First-principles data

Hf7TiIr4 in #8, far pair by GGA-PBEsol => mean density of states in a window of roughly ±0.4 eV centred on E_F 0.725 states/eV per atom
Pt3Pd5 in #166 by r²SCAN+SOC => mean density of states in a window of roughly ±0.4 eV centred on E_F 1.478 states/eV per atom
NiPdAuZn in #47 by GGA-PBEsol => mean density of states in a window of roughly ±0.4 eV centred on E_F 0.925 states/eV per atom, spin polarization near the Fermi level -18.07 %, G_H 56.26 GPa, Young's modulus E in the Hill approximation 152.7 GPa, largest on-site spin moment 0.220 μ_B, Poisson's ratio ν_H in the Hill approximation 0.357
In4GeS3 in #139, neutral vacant In site (next to 1 Ge and 5 S), 32-atom cell by HISS => mean density of states in a window of roughly ±0.4 eV centred on E_F 0.170 states/eV per atom
Mg3Y3PdAgAl in #174 by BEEF-vdW (remark: doubtful) => mean density of states in a window of roughly ±0.4 eV centred on E_F 0.757 states/eV per atom
TiWGe2Si2 in #22 by LDA => mean density of states in a window of roughly ±0.4 eV centred on E_F 0.363 states/eV per atom
Mn2Co21B6 in Fm-3m, C substituting for B, 1 in 6 by r²SCAN+rVV10 => mean density of states in a window of roughly ±0.4 eV centred on E_F 0.904 states/eV per atom, spin polarization near the Fermi level -53.65 %, M_tot per cell 36.72 μ_B, largest on-site spin moment 3.590 μ_B
Mg6ZnGa2 in #189 by MVS => mean density of states in a window of roughly ±0.4 eV centred on E_F 0.309 states/eV per atom
BaCu2P2 in Cmme, Te substituting for P (4-fold site), 1 in 12 by r²SCAN+SOC => mean density of states in a window of roughly ±0.4 eV centred on E_F 0.352 states/eV per atom
Sr2Pd3AlSi4 in #21 by HSE06 => mean density of states in a window of roughly ±0.4 eV centred on E_F 0.304 states/eV per atom
CsCl-type iron monoaluminide by TM => mean density of states in a window of roughly ±0.4 eV centred on E_F 1.121 states/eV per atom, spin polarization near the Fermi level -69.40 %, largest on-site spin moment 0.728 μ_B [measured: ordered moment 0 μB (for Fe)]
BaIn2Sb in P4mm, neutral In-on-Ba antisite, 32-atom cell by HSE06 => mean density of states in a window of roughly ±0.4 eV centred on E_F 0.201 states/eV per atom
SrPdRhGe2 in #129, neutral N interstitial, 30-atom cell by SG4 => mean density of states in a window of roughly ±0.4 eV centred on E_F 0.400 states/eV per atom
Sn2Ge5 in P-1 by LDA => mean density of states in a window of roughly ±0.4 eV centred on E_F 0.065 states/eV per atom
rock-salt ScSe in Fm-3m, C substituting for Se, 1 in 16 by GGA-PBEsol => mean density of states in a window of roughly ±0.4 eV centred on E_F 0.575 states/eV per atom
NbRh in #123, In-on-Nb substitution, 25% In by AM05 => mean density of states in a window of roughly ±0.4 eV centred on E_F 0.776 states/eV per atom